r2SCAN gives S substituting for O (3-fold site) in Ca4Al6O13 [I-43m] (1 in 26) a calculated largest energy gap near the Fermi level of 4.053 eV and a calculated E_gap (HOMO-LUMO) of 4.053 eV.

vdW-DF2 gives a Ca-on-vanadium substitution in D022 vanadium trialuminide (1 in 9) a ΔE_sub of 1.92 eV.

HSE12 gives RbKGa2H2 [Cm] a calculated bandgap energy of 0.00 eV.

r2SCAN predicts that TaTi3Mo2Pt2 [I4mm] has a density of 11.85 g/cc, a mean nearest-neighbour (NN) spacing of 2.724 Å, a length of lattice vector a of 4.529 Å, a c-axis length of 12.39 Å, a Ti–neighbour distance averaged over the 14 closest atoms of 2.924 Å and a Ta–neighbour distance averaged over the 14 closest atoms of 2.930 Å.

PBEsol predicts that a Se-on-Mg substitution in magnesium metasilicate post-perovskite (1 in 6) has a ΔE_sub of 8.33 eV.

MS-PBEl predicts that a neutral vacant Cu site (4-fold site) in Cu4GaP10 [R3m] (30-atom cell) has a density of states N(E) averaged over approximately EF ± 0.4 eV of 0.427 states/eV per atom.

HLE17 gives AgBGeO4 [I-4] a conduction-band effective mass of 0.46 m0.

r2SCAN predicts that SrIn8 (100) [I4/mmm] (9.8 Å film) (remark: doubtful: the cells may differ in a second way, such as a distortion that only some of them made, so their differences needn't come from the stated change) has a work function of 3.93 eV.

HSE06 gives YAl6 [P4/nbm] a density of states N(E) averaged over approximately EF ± 0.4 eV of 0.223 states/eV per atom.

optB86b-vdW predicts that In6NP4As [P3m1] has a calculated E_gap (HOMO-LUMO) of 0.000 eV.

AM05 gives a Li-on-Co substitution in MnCo2Sn [Fm-3m] (25% Li) a density of states N(E) averaged over approximately EF ± 0.4 eV of 0.542 states/eV per atom, a spin polarization around the Fermi energy of 11.47 %, a total spin magnetic moment of the cell of 8.809 μ_B and a maximum site-projected spin moment of 3.177 μ_B.

HSE06 gives Pd5NiGeSi2 [Amm2] (remark: doubtful: it includes the strain energy of another functional's geometry) an enthalpy of formation of -0.75 eV/atom.

SevenNet-0+D3(BJ) (machine-learned potential) gives a neutral S-on-Se antisite defect (site 1 of 3) in ordered InSe0.75S0.25 [Imm2] (32-atom cell, from the pure elements) a formation enthalpy of -0.19 eV.

r2SCAN gives NiSn4 (100) [P4/nbm] (9.4 Å film) a density of states N(E) averaged over approximately EF ± 0.2 eV of 0.493 states/eV per atom.

LDA predicts that a (100) slab of WRh2Co (about 8 Å thick ({0001} on the underlying hexagonal axes), with Ir for the outermost Co) (remark: doubtful) has a work function of 5.39 eV.

PBEsol predicts that an Al-on-Pt substitution in Y2PtSi3 [P6/mmm] (1 in 4) has a density of states N(E) averaged over approximately EF ± 0.4 eV of 0.314 states/eV per atom.

r2SCAN+rVV10 predicts that lithium indium diselenide (11-20) [R-3m] (11.7 Å film) has a conduction band minimum below the vacuum level of 4.07 eV.

LDA gives the (110) surface of Pt4Pd4Zn [I4/mmm] (5.8 Å film) a density of states N(E) averaged over approximately EF ± 0.2 eV of 1.418 states/eV per atom.

PBEsol gives an As-on-P substitution (site 3 of 3) in Ga6Al2N5P3 [Cm] (1 in 6) a density of states N(E) averaged over approximately EF ± 0.4 eV of 0.045 states/eV per atom.

r2SCAN+D3(BJ) gives an ultrathin sheet of scandium oxychloride [Pmmn] (2 layers) a conduction band minimum below the vacuum level of 3.88 eV.

r2SCAN predicts that Mg3La3IrPd2 [P-62m] (remark: doubtful: it includes the strain energy of another functional's geometry) has an enthalpy of formation of -0.66 eV/atom.

r2SCAN gives zirconium monosulfide [P4/nmm] a length of lattice vector a of 3.600 Å and a c-axis length of 5.552 Å. Experimentally, it has a = 3.55, c = 6.31 Å (diffraction).

HSE06 gives a neutral vacant O site (site 1 of 6) in Mg2CuTeO6 [P1] (30-atom cell) a calculated E_gap (HOMO-LUMO) of 2.349 eV, a total spin magnetic moment of the cell of 3 μ_B and a maximum site-projected spin moment of 0.779 μ_B.

r2SCAN+rVV10 gives a neutral vacant Ag site in Zr4CoAg [P4/mmm] (24-atom cell, from the pure elements) (remark: doubtful: it includes the strain energy of another functional's geometry) a formation enthalpy of 1.65 eV.

HISS predicts that an ultrathin sheet of TeAsCl [P63mc] (1 layer) (remark: doubtful) has an ionization potential of 7.92 eV.

HSEsol+SOC predicts that ordered In0.25Al0.75N (11-20) [R3m] (8.0 Å film) has a calculated direct gap Eg,dir of 2.383 eV.

r2SCAN predicts that TiRhCu [I4mm] has an enthalpy of formation of -0.52 eV/atom.

mBEEF predicts that RuIr2Co2 [P-3m1] has a net magnetization of 0.76 Bohr magnetons per atom.

PBEsol predicts that a Sb-on-S substitution in Rb2TaSCl5 [I4mm] (1 in 4) has a total spin magnetic moment of the cell of 1 μ_B and a maximum site-projected spin moment of 0.285 μ_B.

TM gives Re substituting for Pb in tetragonal PbTiO3 [P4mm] (1 in 8) (remark: doubtful: it includes the strain energy of another functional's geometry) a ΔE_sub of 4.50 eV.

HSE06 predicts that VPtB (001) [Cmcm] (5.8 Å film) has a calculated bandgap energy of 0.00 eV.

r2SCAN predicts that Cu2GaAlS2Se2 [C2] has a length of lattice vector a of 7.704 Å, a unit cell dimension b of 10.79 Å and a c-axis length of 5.437 Å.